Formula  Symmetry  System  measured  Functional  Enthalpy of formation [eV atom⁻¹]
Cu₄In₃Al₃Te₁₁  No. 20  no spin  -  r²SCAN+rVV10  -0.39
BaMnCrO6  P21/m  -  -  r²SCAN+U  -2.21
MgAl₂SiO₆  No. 14  -  -  r2SCAN meta-GGA  -3.17
TlAgSe  P21/m  -  TlAgSe (Pnma): formation enthalpy = -74.3 kJ/mol (298 K, EMF)  r2SCAN meta-GGA  -0.32
TaGe₉  No. 63  -  -  r2SCAN meta-GGA  -0.01
Rb₂FeAl₃  No. 51  -  -  r2SCAN meta-GGA  -0.02
Cs₈In₆Si₇O₂₆  No. 1  -  -  r²SCANh  -2.36
Cr4Sb2P3  C2/m  -  -  r²SCAN+rVV10  -0.30
Pd8Si  P4/mmm  -  -  r2SCAN meta-GGA  -0.27
CuGaO₂  No. 187  -  -  r²SCAN+U  -1.20
IrWO₅  No. 14  -  -  r²SCAN+rVV10  -1.66
BaFe2O3  I41/amd  -  -  HSE06 hybrid DFT  -1.88
ScGeO2(BO3)  P21/c  -  -  r²SCAN+rVV10  -2.77
LaTa₅N₄  No. 11  -  -  r2SCAN meta-GGA  -1.16
FeTiAsSe₂  No. 11  -  -  r²SCAN+rVV10  -0.69
Zn₄TiO₅  No. 6  -  -  r²SCAN+U  -1.97